Compound	Space group	System	Theory	Result	measured
hafnium silicide (Hf5Si3)	P6_3/mcm, No. 193	-	r2SCAN	volume 18 Å³ per atom	-
YTa7O19	P-6c2	-	r2SCAN	shear modulus 57 GPa; Young's modulus 156 GPa	-
ZnSb3O8	Immm, No. 71	-	r2SCAN	bulk modulus 182 GPa	-
2H-WSe2	P63/mmc	-	r²SCAN+D4	energy of formation -0.6 eV per atom	formation enthalpy = -185.3 kJ/mol, or -0.6402 eV/atom (298 K)
Na2Zn4W4SiO16F6	C2/m, No. 12	spin-paired calculation	r²SCANh	volume 11 Å³ per atom	-
Na2SnGeBr6	R3	-	r²SCAN+rVV10	energy of formation -1.1 eV per atom	-
magnesium indium aluminum telluride (MgInAlTe4)	I-4, No. 82	wavelength: 430, thickness: 400, diameter: 20, bias: 0.8, gap: HSE06, bands: semilocal	HSE06, with r²SCAN's spin-orbit correction	calculated band gap in the photodiode 1.94 eV	-
CdO (cadmium oxide)	Fm-3m, No. 225	-	HSE06	calculated least direct gap 2.27 eV; density 8.18 g/cm³; energy above competing phases -302 meV/atom	smallest direct gap = 2.3 eV (rock salt), density = 8.15 g/cm³ (rock-salt)
LaAgOS (lanthanum silver oxysulfide)	P4/nmm, No. 129	-	r2SCAN	bulk modulus 80 GPa	-
magnesium copper hydride (Mg3Cu2H)	I4/mmm, No. 139	-	r2SCAN	net moment 0.0 μB per atom	-
Rb3CuAu3 intermetallic	Cmcm, No. 63	-	r2SCAN	ratio of the second-greatest to the greatest of the three principal plasma energies 0.62; share of sunlight that a flat surface absorbs 54 %; plasmonic quality −ε1/ε2 at 1064 nm 0.83; reflectance at 1064 nm 55 %; contrast of the reflectance between polarisations at 1064 nm 54 points	-
CaBe2Zn9 intermetallic	I4_1/amd, No. 141	(210) slab	r2SCAN	work function 4.1 eV	-
lead manganese titanium oxide (Pb8MnTi7O24)	P4mm, No. 99	-	r2SCAN	volume 13 Å³ per atom	-
(B3P4H16)(BF4)	Cm	gap: HSE06, wavelength: 589, thickness: 500	an independent-particle absorption spectrum (r²SCAN+rVV10, shifted to HSE06's gap)	calculated height of the onset of absorption above the band gap 0.02 eV; refractive index at 589 nm 1.69; birefringence at 589 nm 0.131	-
Cu2MgO3	Pmmn	-	derived from displacements and Berry phases for the dielectric response (r²SCAN+U+rVV10)	lowest polar vibration 99 cm⁻¹	-
TlBiTiSnO6	R3m, No. 160	-	DD-r²SCANH with spin-orbit coupling	excess of the least direct gap over the band gap by DD-r2SCANH 0.02 eV	-